ceria (cerium(IV) oxide), +1% equibiaxial strain in (111) by DFT-PBEsol → lowest optical phonon at the zone centre (negative if imaginary) 268.9 cm⁻¹, mean lattice thermal conductivity at 300 K 13.72 W/(m K), lattice thermal conductivity across the c axis at 300 K 13.29 W/(m K), lattice thermal conductivity along the c axis at 300 K 14.57 W/(m K), mean lattice thermal conductivity at 300 K with a single isotope of each element 13.74 W/(m K); vs experiment: unstrained CeO2 (Fm-3m): thermal conductivity 12.1 W/(m K) (ceramic, 99+% pure, density 7.0 g/cm3), thermal conductivity 14.1 W/(m K) (polycrystal, 95% dense, 295 K); unstrained CeO2 (cubic, Fm-3m): thermal conductivity 12.1 W/(m K)
ordered AgGaSe₀.₅Te₁.₅ (space group C2) by MACE-MPA-0 (machine-learned potential) → formation energy -0.35 eV/atom
alpha-trigermanium tetranitride, +3.6% biaxial strain parallel to (11-20), zero out-of-plane strain by DFT-r2SCAN → energy relative to the unstrained cell 41.77 meV/atom, mean in-plane stress, positive in tension 14.00 GPa
YCuOTe (space group P4/nmm) by DFT-r2SCAN → formation energy -2.06 eV/atom
AuSbS₂ (space group P-1) by DFT-HSE06 → computed band gap 1.49 eV
ScTiPt₂ (space group Pmma) by SevenNet-l3i5 (machine-learned potential) (remark: without LO-TO splitting) → highest zone-center phonon frequency 285 cm-1
CsSrF3 (space group R-3c) by SevenNet-0 (machine-learned potential) → formation energy -3.41 eV/atom
CaYCuSi (space group F-43m) by DFT-HSE06 (remark: without LO-TO splitting) → highest zone-center phonon frequency 247 cm-1